Compound	Space group	Case	lab value	Functional	Remark	Calculated VBM–CBM gap [eV]
Ta3MoO6	R3	-	-	PBEsol	-	0.00
Ga3AlAs4	P3m1	-1.5% uniaxial strain along [0001]	Ga0.75Al0.25As (alloy, F-43m): band gap 1.81 eV (film, 300 K, direct, reflectivity)	HSEsol	-	1.34
MoSTe	P-3m1	-	-	HSE06	-	0.35
CoPt2Ni	Pmmm	(100) in-plane biaxial strain of +3%, no out-of-plane cell relaxation	-	PBEsol	-	0.00
YNbMo4	F-43m	-	-	TPSS	-	0.00
Hf3TaS3Se5	-	2D sheet	-	revPBE	-	0.00
Co3Ru2Si10	I4/mmm	-	-	PBEsol	-	0.00
InGaPAs	R3m	-	-	revPBE	doubtful: the gap is so narrow that the bands may be crossed or inverted	0.13
InAlO3	I4/mcm	-	-	HSE06@PBE	-	1.95
NaMnAsO4	Pnma	-	-	HSEsol	not the ground state	2.93
Ag2GeS3	Cc	-	Ag2GeS3 (Cmc21): band gap 1.98 eV (optical absorption edge)	HSE06	-	1.41
W2Si	Ibam	-	-	r2SCAN	-	0.00